{"compound": "C4H6CdO6", "space_group": "P-1, triclinic", "method": "r2SCAN+rVV10", "exfoliation energy without relaxing the layer [meV/Å²]": 42.0, "layer spacing in the crystal [Å]": 2.99, "shortest contact between layers [Å]": 1.64}
{"compound": "strontium calcium hafnium oxide SrCa3Hf4O12", "space_group": "Pm, monoclinic", "system": "Li_Sr defect", "method": "r2SCAN with HSE06 band edges", "remark": "further charges may be stable", "emission width at 300 K (electron capture at charge 0) [eV]": 0.66}
{"compound": "Zn(N3)2", "space_group": "P21/c", "system": "self-trapped hole", "method": "r2SCAN+rVV10", "trapping energy [eV]": 0.77, "level above valence band [eV]": 2.19, "distortion energy [eV]": 1.42, "hopping barrier [eV]": 0.26}
{"compound": "w-aluminum nitride", "system": "Be_Al defect", "method": "r2SCAN with HSE06 band edges", "remark": "further charges may be stable", "emission width at 300 K (electron capture at charge 0) [eV]": 0.69}
{"compound": "Co(C4H6N8)(N3)2(010)", "space_group": "P-1, triclinic", "system": "top layer 3 N (out of CH2N4), then Co, 2 N, CH2N4 and N, from the bulk band edges", "method": "HSE", "electron affinity [eV]": 3.19}
{"compound": "pseudocubic Si3P4(100)", "space_group": "P-43m, cubic", "system": "top layer Si, then 2 P, from the bulk band edges", "method": "HSE", "electron affinity [eV]": 4.25}
{"compound": "B1 dysprosium arsenide", "system": "neutral V_As defect, arsenic-rich environment", "method": "r²SCAN", "unrelaxed formation energy [eV]": 3.83}
{"compound": "strontium cobalt ruthenium oxide Sr3CoRuO6", "space_group": "C2/c, monoclinic", "system": "(110) surface, top layer Sr, then O, from the bulk band edges", "method": "r2SCAN+U", "electron affinity [eV]": 2.03}
{"compound": "monoclinic gallia", "system": "(Ge_Ga–S_O) defect complex", "method": "PBE0", "remark": "Ge_Ga–S_O(+5) may not be converged; the host may rearrange around Ge_Ga–S_O(+5)", "transition level above valence band (+5/+3) [eV]": 1.24}
{"compound": "magnesium nickel oxide MgNiO3", "space_group": "R-3, rhombohedral", "system": "(10-14) surface, top layer O, then 2 O, from the bulk band edges", "method": "HSE", "electron affinity [eV]": 5.40}
{"compound": "corundum (aluminium oxide)", "system": "(N_O–V_Al) defect complex", "method": "HSE", "remark": "N_O–v_Al can rearrange into a lower defect; the host may rearrange around v_Al(+1); v_Al can rearrange into a lower defect", "binding energy (positive if they attract) (N_O(+3) + v_Al(+1) → N_O–v_Al(+4)) [eV]": 5.85}
{"compound": "thallium trichloride", "space_group": "C2/m, monoclinic", "method": "r2SCAN+rVV10", "exfoliation energy [meV/Å²]": 11.1, "exfoliation energy [meV/atom]": 52, "layer ionisation energy [eV]": 8.45, "layer electron affinity [eV]": 5.45}
{"compound": "Ca3SeS2", "space_group": "P-3m1", "system": "Li on Ca's site, site 2d at 1/3 2/3 0.33, in the growth that favours it most", "method": "r2SCAN with HSE06 band edges", "remark": "further charges may be stable", "formation energy with Fermi level at valence band top (charge +1) [eV]": 1.97, "formation energy with Fermi level at valence band top (charge 0) [eV]": 1.04, "formation energy with Fermi level at valence band top (charge -1) [eV]": 1.67}
{"compound": "SrGaH5", "space_group": "Pnma", "system": "(100) surface, ending in 3 H over Ga, 2 H, Sr, Sr, 2 H, Ga, H, 2 H and 3 H, from the bulk band edges", "method": "HSE", "ionization energy [eV]": 6.54}
{"compound": "cesium tin oxide Cs4SnO4", "space_group": "P21/c, monoclinic", "system": "neutral V_O defect, Wyckoff 4e, x = 0.08, y = 0.23, z = 0.98, oxygen-rich growth conditions", "method": "r2SCAN+rVV10", "unrelaxed formation energy [eV]": 3.86, "change of net moment [μB]": 0.0}
{"compound": "BeCdGe2P4", "space_group": "I-4, tetragonal", "system": "Ge_Cd defect", "method": "r2SCAN with HSE06 band edges", "remark": "further charges may be stable", "unpaired electrons (charge +2)": 0.00, "unpaired electrons (charge +1)": 1, "unpaired electrons (charge 0)": 0.00}
{"compound": "Zn0.75Cd0.25S", "space_group": "P63mc, hexagonal", "system": "random mixed crystal", "method": "HSE", "calculated band gap [eV]": 3.04, "experiment": "Cd0.25Zn0.75S (alloy, P63mc): band gap 3.2 eV (film, optical absorption)"}
{"compound": "radium strontium selenide Ra2SrSe3", "space_group": "P-3m1, trigonal", "system": "H_i defect, optimal growth conditions for forming the defect", "method": "r2SCAN+rVV10 with HSE06 band edges", "formation energy with Fermi level in mid gap [eV]": 1.67}
{"compound": "yttrium zinc nitride YZn3N3", "space_group": "P63/mmc, hexagonal", "system": "H_i defect", "method": "DD-RSH-CAM", "transition level above valence band (+1/0) [eV]": 2.06, "transition level below conduction band (+1/0) [eV]": 0.00}
{"compound": "intermetallic Mn7Pd9", "space_group": "I4/mmm, tetragonal", "system": "dilute Si impurity", "method": "r²SCAN", "remark": "it replaces Mn", "heat of solution at saturation [eV]": 0.13, "change of volume [Å³ per solute atom]": -3.5}
{"compound": "cesium potassium molybdenum oxide CsKMo3O10", "space_group": "P-1, triclinic", "system": "(010) surface, top layer K, then O, from the bulk band edges", "method": "HSE", "electron affinity [eV]": 2.41}
{"compound": "cobalt aluminum boride Co2AlB2", "space_group": "Cmmm, orthorhombic", "system": "(110) surface, top layer Co, then B", "method": "r²SCAN", "surface energy [J/m²]": 2.64}
{"compound": "BaSrZn2O2Se2", "space_group": "P3m1", "system": "N on O's site, site 1c at 2/3 1/3 0.93", "method": "HSE", "transition level above valence band (+1/0) [eV]": 0.56, "transition level below conduction band (+1/0) [eV]": 2.57, "transition level above valence band (0/-1) [eV]": 1.91, "transition level below conduction band (0/-1) [eV]": 1.22}
{"compound": "copper manganese sulfide Cu3MnS4", "space_group": "I-42m, tetragonal", "system": "(101) surface, top layer S, then Cu, S and Mn", "method": "r²SCAN", "work function [eV]": 5.92}